formula; symmetry; case; functional; remark; result; lab value
UAs; Fm-3m; -; PBEsol; -; "lattice parameter a 5.681 Å; crystal density 11.34 g/cm^3; avg. NN distance rNN 2.840 Å; average distance between U and its 6 nearest neighbours 2.840 Å"; a = 5.779 Å (300 K), density 10.81 g/cm³ (NaCl type)
ordered Hf₁.₇₅Ti₀.₂₅CoAu; Cm, #8; -; r2SCAN; -; "near-Fermi-level density of states (DOS, window half-width ≈ 0.4 eV) 0.605 states/eV per atom; alloy formation enthalpy from the P21/m parent compounds Hf₂CoAu and Ti₂CoAu 7.531 meV/atom"; -
BGa₅N₆; P6̄2m, #189; -; HSE06; -; average electron effective mass 0.29 m_0; -
In5S7; C2/m; Br substituting for S (site 3 of 4), 1 in 21; MS1; doubtful: it includes the strain energy of another functional's geometry; substitutional energy 0.2 eV; -
O₃Se; P6₃22, #182; -; r2SCAN; -; atomic volume 9 Å³/atom; O3Se (P-421c): volume 15.32 Å³/atom (diffraction)
Ge₃Sc₁₀Te₃; P31m, #157; -; PBEsol; -; near-Fermi-level density of states (DOS, window half-width ≈ 0.4 eV) 0.791 states/eV per atom; -
Cl₂Rb (100) surface; I4/mmm, #139; 11.2-Å-thick slab; PBEsol; -; ionization potential 5.3 eV; -
C₃NbTa₂W (112̄0) surface; R3m, #160; 4.6-Å-thick slab; r2SCAN+SOC; -; near-Fermi-level density of states (DOS, window half-width ≈ 0.2 eV) 0.403 states/eV per atom; -